Computed values

Calculations on a F_O center (next to 1 Si) in ordered Sn0.5Si0.5O2 in Cmmm (biaxial ε∥ = +0.8% on (001) ≡ {001}_tet, 6.25% F) with r²SCAN+D3(BJ) yield a theoretical max. energy gap near EF of 2.175 eV and a theoretical occupied-unoccupied gap of 0.000 eV.

With GGA-PBE, we obtain for K3Ta2NbO9 in P4/mmm a theoretical max. energy gap near EF of 1.631 eV and a theoretical occupied-unoccupied gap of 1.631 eV.

With LDA, we obtain for a Ta_Zr center in ZrSe2 (zirconium(IV) selenide) in P21/c (12.5% Ta doping) (remark: doubtful: the moment doesn't fit the electron count, so bands are partly filled on this k-mesh) a theoretical max. energy gap near EF of 0.215 eV and a theoretical occupied-unoccupied gap of 0.000 eV. Measurements on undoped ZrSe2 (P-3m1) find a band gap of 1.2 eV.

With r²SCAN, we obtain for Na2GeO3 (sodium metagermanate) in Cm a theoretical max. energy gap near EF of 3.681 eV and a theoretical occupied-unoccupied gap of 3.681 eV.

Calculations on ordered Mg0.5Zn0.5O in Ima2 with GGA-PBE yield a theoretical max. energy gap near EF of 1.865 eV and a theoretical occupied-unoccupied gap of 1.865 eV. Experiment gives Mg0.5Zn0.5O (alloy) a band gap of 4.5 eV (film).

With AM05+U, we obtain for a Cu_Cd center in alpha-cadmium(II) sulfate in Pmn21 (1/4 substitution) a theoretical max. energy gap near EF of 1.390 eV and a theoretical occupied-unoccupied gap of 1.370 eV.

Calculations on ordered Hf0.5Ti0.5O2 in I-4m2 (-1.6% biaxial strain in the (001) plane) with GGA-PBE yield a theoretical max. energy gap near EF of 2.341 eV and a theoretical occupied-unoccupied gap of 2.341 eV. Experimentally, Hf0.5Ti0.5O2 (orthorhombic, Pbcn) has an optical gap of 3.42 eV (film, annealed, indirect allowed transition, XPS Hf:Ti 0.38:0.62, optical absorption).

With PBE0, we obtain for TiSe2O6 in P21/c a theoretical max. energy gap near EF of 4.698 eV and a theoretical occupied-unoccupied gap of 4.698 eV.

With GGA-PBEsol, we obtain for Sc3C2F in P-3m1 a theoretical max. energy gap near EF of 0.330 eV and a theoretical occupied-unoccupied gap of 0.330 eV.

Calculations on a Cd_Al center (site 2 of 3) in ordered Ga0.625Al0.375Se in P3m1 (16.7% Cd doping) with PBE+D3(BJ) yield a theoretical max. energy gap near EF of 0.220 eV and a theoretical occupied-unoccupied gap of 0.000 eV.

Calculations on a V_As× center in cubic boron monoarsenide in F-43m (32-atom simulation cell) with LDA yield a theoretical max. energy gap near EF of 0.797 eV and a theoretical occupied-unoccupied gap of 0.000 eV. In experiments on undoped BAs (cubic (zinc blende), F-43m), the band gap is 1.82 eV (single crystal, 300 K, UV-visible absorption).

Calculations on ordered In0.75Ga0.25Se in P3m1 with HSE yield a theoretical max. energy gap near EF of 1.181 eV and a theoretical occupied-unoccupied gap of 1.181 eV.

Calculations on a Mg_Na center in Na6MnCl8 in Fm-3m (16.7% Mg doping) with GGA-PBEsol (remark: doubtful: the moment doesn't fit the electron count, so bands are partly filled on this k-mesh) yield a theoretical max. energy gap near EF of 1.570 eV and a theoretical occupied-unoccupied gap of 0.000 eV.

Calculations on 4H-carborundum with HSE yield a theoretical max. energy gap near EF of 3.235 eV and a theoretical occupied-unoccupied gap of 3.235 eV. As measured, it has a band gap of 3.26 eV (4H polytype).

With HSE06@PBE, we obtain for 3R-gallium monoselenide a theoretical max. energy gap near EF of 1.517 eV and a theoretical occupied-unoccupied gap of 1.517 eV. Experiment gives GaSe (R3m) a band gap of 2.0 eV.

With PBE0@PBE, we obtain for an Al_Ga× center (site 2 of 5) in Ga5AlPAs5 in Pm (24-atom simulation cell) a theoretical max. energy gap near EF of 2.100 eV and a theoretical occupied-unoccupied gap of 2.100 eV.